First-principles data

- SnS (tin monosulfide) in P4/nmm, (100) slab, 10.4 Å thick film: DFT (LDA) electron affinity 4.1 eV; vs experimental value: SnS (orthorhombic (GeS-type, Pnma)): electron affinity = 3.78 eV ((100) face, photoemission plus optical absorption)